First-principles data

[DFT (r2SCAN)] Mg12Sr2Zn7 [P-6], neutral V_Mg center, site 3j at 0.39 0.21 0, Mg-rich (remark: ends as Zn on Mg's site beside a vacancy of Zn): E_f = 0.44 eV
[r2SCAN+rVV10] F2MoO2 [Pmc21] (remark: The exfoliation energy lies outside the usual range, so it may be wrong): layer thickness between outermost atomic planes = 3.55 Å, lattice strain on going from bulk to free-standing monolayer = 0.0 %, interlayer spacing in the crystal = 6.38 Å, shortest interatomic distance between layers = 2.83 Å
[DFT (r2SCAN)] Pd3S [Cmcm], manganese dissolved at low concentration (remark: it replaces Pd; with a chemical potential of -0.06 eV for the replaced atom): solution energy relative to the elemental solute = -0.82 eV
[r2SCAN+rVV10] (001) As4Cd2GeSi surface [I-4], terminated by a half layer of As over CdSi, from the bulk band edges: ionization potential = 5.28 eV
[r2SCAN with HSE06 band edges] BaSr3F8 [Pm-3m], S on F's site, in the growth that favours it most (remark: further charges may be stable): defect formation enthalpy with the Fermi energy at midgap = 3.14 eV
[r2SCAN+U] (11-20) FeO6Sr3Y surface [R-3c], terminated by 2 Sr over 2 O: offset of occupied surface levels above the VB edge = 0.32 eV, scalar surface stress ½ Tr f (positive if tensile) = 0.5 N/m
[r2SCAN with HSE06 band edges] Cd2HgO3 [R-3m], V_O center, site 3b at 0 0 0.5 (remark: further charges may be stable): (2+/1+) charge transition level above the VBM = 1.24 eV, (2+/1+) charge transition level below the CBM = 0.07 eV, (1+/0) charge transition level above the VBM = 1.30 eV, (1+/0) charge transition level below the CBM = 0.02 eV
[hybrid DFT (HSE06)] wurtzite GaN [P63mc], O_N center: M_tot (q = +1) = 0 μ_B
[DFT (r2SCAN)] (110) foordite Nb2O6Sn surface, terminated by O over Sn, a half layer of O, Nb, 2 O and O: scalar surface stress ½ Tr f (positive if tensile) = 0.7 N/m
[hybrid DFT (HSE06)] KSbS2 [C2/c], (001) surface, ending in S over KSb, from the bulk band edges: EA = 2.89 eV
[r2SCAN with HSE06 band edges] AgBS2 [R3c], V_Ag center, in the growth that favours it most (remark: further charges may be stable): energy of formation for net charge -1 with the electron chemical potential at the VBM = 1.50 eV
[DFT (r2SCAN)] (01-12) AgBiS2 surface [R-3m], terminated by a half layer of S over AgBi: specific surface energy = 0.32 J/m2
[DFT (r2SCAN)] beta-Sn: volume = 27.6 Å³ per atom; vs experiment: volume = 27.06 Å³/atom (298 K, diffraction)
[DFT (r2SCAN)] Mg3O6W [R-3], self-trapped hole (STH): E_trap = 1.02 eV, energy level above the valence band maximum = 2.61 eV, lattice distortion energy = 1.59 eV, hopping barrier = 0.22 eV
[DFT (r2SCAN)] (10-10) InPdY surface [P-62m], terminated by In over Pd: electron work function = 4.23 eV
[r2SCAN+rVV10] (001) Au2BaSiTe4 surface [I222], terminated by AuTe2 over BaSi: displacement of surface gold atoms away from the middle of the slab = 0.02 Å, displacement of surface tellurium atoms away from the middle of the slab = 0.10 Å
[DFT (r2SCAN)] diamond cubic Si, Zn_Si–Sb_Si complex: (0/1−) charge transition level above the VBM = 0.17 eV
[DD-RSH-CAM] Al7GaN8 [Cm], Mg_Ga center (remark: further charges may be stable): ZPL energy for electron capture by the 0 charge state = 4.74 eV, relaxation energy for electron capture in charge state 0 = 0.89 eV, average phonon energy ⟨ħω⟩ for electron trapping at a defect of charge 0 = 74 meV, lower limit on the Huang–Rhys factor for electron capture by a center of charge 0 = 12.0, classical barrier for nonradiative electron capture in the 0 charge state = 4.19 eV, PL band maximum ħω_max for radiative capture of a CBM electron in charge state 0 = 3.85 eV
[r2SCAN+rVV10] C10H8N14Zn [P-1], (1-10) surface, ending in N over half a plane of H, N (out of CN), CH (out of ZnC2H2N3), N, 2 C (out of C2N), N, N (out of C2N), C, H, ZnCHN3 (out of ZnC2H2N3), H, N, C (out of CN), half a plane of H, HN4, C, C and CH: offset of occupied surface levels above the VB edge = 0.21 eV, scalar surface stress ½ Tr f (positive if tensile) = 0.0 N/m
[DFT (r2SCAN)] (10-11) Ir3Th7 surface [P63mc], terminated by Th over Th4Ir2: electron work function = 3.12 eV
[r2SCAN on a learned potential's paths] rutile F2Mg, V_Mg migration, ion charge: 2, path: the easiest that leads in all three directions: 3D migration barrier = 1.25 eV
[DFT (r2SCAN)] (001) La3NbO7 surface [Cmcm], terminated by La2O3 over 2 O and, on the other side, terminated by 2 O over LaNb: average surface energy = 1.14 J/m2, offset of occupied surface levels above the VB edge = 0.47 eV, azimuthally averaged mean surface stress (tensile > 0) = -0.3 N/m
[DFT (r2SCAN)] Ni4Pt [I4/m], (110) surface, ending in Ni over Ni and Pt: specific surface energy = 2.47 J/m2
[DFT (r2SCAN)] (100) GaHf2Sb3 surface [P-4m2], terminated by HfGaSb over HfSb2 and, on the other side, terminated by HfSb2 over HfGaSb: average surface energy = 1.27 J/m2, azimuthally averaged mean surface stress (tensile > 0) = 0.9 N/m
[r2SCAN+rVV10 with HSE06 band edges] MgCd4Se5 [I-4], interstitial H, in the growth that favours it most: energy of formation for net charge +1 with the electron chemical potential at the VBM = 0.52 eV, energy of formation for net charge -1 with the electron chemical potential at the VBM = 3.83 eV
[r2SCAN with HSE06 band edges] BCu2GaS4 [I-4], Be_B center, in the growth that favours it most: defect formation enthalpy with the Fermi energy at midgap = -0.44 eV
[r2SCAN+U+rVV10] Co3F8Tl2 [C2/m]: energy cost of exfoliation per unit area (ΔE_exf) = 20.7 meV Å⁻², E_exf per atom = 54 meV per atom, exfoliation energy without layer relaxation = 25.0 meV Å⁻²
[r2SCAN with HSE06 band edges] wurtz-stannite Cu2S4SiZn, N_S center, site 2a at 0 0.68 0.34 (remark: further charges may be stable): unpaired electron count at charge 0 = 1, unpaired electron count at charge -1 = 0.00
[RPA+ on HSE06's orbitals] GaP, Br migration by the interstitial mechanism, zinc-blende, charge +1 (remark: not checked against measurements): E_m (3D) = 1.07 eV
[DFT (r2SCAN)] (110) Ge6Tc7U4 surface [Im-3m], terminated by 2 Tc over 2 Ge and, on the other side, terminated by U2TcGe2 over 2 Tc: average surface energy = 1.96 J/m2, azimuthally averaged mean surface stress (tensile > 0) = 1.6 N/m
[r2SCAN+rVV10] (001) Ba2GeSe2Te2 surface [P21/m], terminated by Ba over Te: specific surface energy = 0.45 J/m2
[r2SCAN with HSE06 band edges] As3Ge2PZn2 [C2], Li_Zn center, in the growth that favours it most: defect formation enthalpy with the Fermi energy at midgap = 0.22 eV